DFT results

rucklidgeite (PbBi2Te4), neutral Cu_{i} center, supercell size: 28 atoms, reference: pure elements by rev-vdW-DF2 → formation energy 0.93 eV
AgPb [Pm-3m], (110) facet, t_film = 7.8 Å by DFT-r2SCAN (remark: doubtful: it includes the strain energy of another functional's geometry) → surface energy 0.51 J/m2
NbW2 [I4/mmm], (001) surface, 9.7 Å film by DFT-PBE → surface energy 4.33 J/m2
wurtzite CdTe [P63mc], (10-10) surface, 15.9 Å film by HSE03 → theoretical band gap 1.78 eV; vs experiment: CdTe (P63mc): band gap = 1.47 eV (film, UV-Vis absorption)
ZnO [F-43m] by PBEsol+D3 → volume 11.7 Å³/atom; vs experiment: ZnO (P63mc): volume = 11.90 Å³/atom (293 K, diffraction)
anatase-type SnO2 [I41/amd], (001) surface, 5.2 Å film by DFT-PBEsol (remark: doubtful: it includes the strain energy of another functional's geometry) → surface energy 1.68 J/m2
In4SbAs3 [P-43m], Cd substituting for In, 25% Cd by DFT-PBEsol → lattice constant a 6.172 Å, mean distance from the doped site to its 4 nearest neighbours 2.665 Å, change in volume per atom -1.518 %
Ge5Si [P3m1], neutral V_{Si} center, Ge-rich limit, 24-atom supercell by DFT-PBEsol (remark: doubtful) → formation energy 2.10 eV